We ran DFT-HSE06 on ZrAgZn intermetallic (space group P-6m2) and found that its density of states N(E) averaged over approximately E<sub>F</sub> ± 0.2 eV is 0.475 states/eV per atom and its mean carrier speed at the Fermi energy is 4.719 10⁵ m/s.

When SnC (tin carbide) (space group P4<sub>2</sub>/mnm) is calculated with PBEsol+D3 (remark: doubtful: the pseudopotential, basis or grid may have caused an error), the calculated E<sub>g</sub> (direct) is 1.689 eV.

When LaCuSn<sub>3</sub> intermetallic (space group I4mm) is calculated with revTPSS, the volume is 24.4 Å³ per atom.

When CaZn<sub>2</sub>P<sub>2</sub> (calcium zinc phosphide) (space group P-3m1) is calculated with HSE06@PBE, the calculated E<sub>g</sub> (direct) is 1.919 eV.

When GeSeSnTe (space group R3m) is calculated with DFT-r2SCAN, the electron effective mass is 0.23 m₀.

When AsSZn (space group Pmn2<sub>1</sub>) is calculated with r2SCAN+rVV10, the E<sub>f</sub> is -0.29 eV atom⁻¹.

We ran DFT-HSE06 on Na<sub>2</sub>HgBi intermetallic (space group Cmcm) and found that its E<sub>f</sub> is -0.29 eV atom⁻¹.

We ran DFT-r2SCAN on Cd<sub>2</sub>Mg<sub>4</sub>Se<sub>5</sub>Te (space group P1) and found that its electron effective mass is 0.19 m₀.

When BaCo2O6 (space group P-31m) is calculated with DFT-r2SCAN, the volume is 13.2 Å³ per atom.

We ran DFT-PBEsol on VNi<sub>6</sub>Cd intermetallic (space group P4/mmm) and found that its second-order elastic constant C<sub>33</sub> is 273.4 GPa, its second-order elastic constant C<sub>44</sub> is 117.5 GPa, its Poisson's ratio from the Hill-averaged bulk and shear moduli is 0.312, its polycrystalline P-wave velocity is 5.875 km/s, its speed of sound (shear waves, polycrystal) is 3.072 km/s and its Θ<sub>D</sub> (elastic) is 453.2 K.

We ran GW (G₀W₀@PBEsol) on As<sub>2</sub>H<sub>2</sub>O<sub>6</sub>Ti (space group P-3) (lattice fixed to that of TiAs<sub>2</sub>O<sub>6</sub>F<sub>2</sub>) and found that its calculated E<sub>g</sub> (direct) is 5.305 eV.

We ran rVV10 on Ga2Al2Te3Se3 (space group Cm) (remark: without LO-TO splitting) and found that its highest optical phonon frequency at Γ is 285 cm⁻¹.

We ran r2SCAN+rVV10 on Cu2CrS4 (space group I-42m) (at 8 GPa) and found that its relative change in volume ΔV/V<sub>0</sub> is -14.26 %.

When LiFeZr2O6 (space group R3) is calculated with DFT-r2SCAN (remark: without LO-TO splitting), the highest optical phonon frequency at Γ is 699 cm⁻¹.

We ran DFT-PBEsol on HfZr2Cu (space group P4/mmm) (+1.6% biaxial strain in the (001) plane) and found that its frequency of the lowest Γ-point optical mode (negative values denote imaginary frequencies) is 94.91 cm⁻¹.

When MgCu2Zn4 (space group I4/mmm) is calculated with PET-OMAD-S (machine-learned potential), the E<sub>f</sub> is -0.09 eV atom⁻¹.

When MoSiGe (space group P3212) is calculated with DFT (LDA), the E<sub>f</sub> is -0.28 eV atom⁻¹.

We ran DD-r2SCANH on La<sub>2</sub>ZnNiO<sub>6</sub> (lanthanum zinc nickel oxide) (space group R-3) and found that its calculated E<sub>g</sub> (direct) is 2.727 eV.

When FeRu3Al4 (space group P4/mmm) is calculated with DFT-r2SCAN, the frequency of the lowest Γ-point optical mode (negative values denote imaginary frequencies) is 65.01 cm⁻¹.

We ran HISS+SOC on BaMgAg<sub>2</sub>Al<sub>2</sub> intermetallic (space group P-3m1) and found that its volume is 24.4 Å³ per atom.

When K2BiIO6 (space group Fm-3m) is calculated with PBEsol+D3(BJ) (remark: doubtful: it includes the strain energy of another functional's geometry), the E<sub>f</sub> is -1.15 eV atom⁻¹.

Experiment gives ScVO4 (I41/amd) an optical gap of 3.49 eV (77 K, lowest band of the luminescence excitation spectrum). We ran DFT-HSE06 on ScVO<sub>4</sub> (scandium vanadium oxide) (space group P2/c) and found that its calculated E<sub>g</sub> (direct) is 3.516 eV.

When Sr6SiO8 (space group Fm-3m) is calculated with mTASK, the harmonic mean of the directional hole effective masses is 1.279 m₀.

When InGaAl3P5 (space group Imm2) (-0.5% biaxial strain in the (001) plane) is calculated with MACE-MPA-0+D3(BJ) (machine-learned potential), the elastic strain energy is 0.359 meV atom⁻¹ and the average in-plane stress (tensile positive) is -0.538 GPa.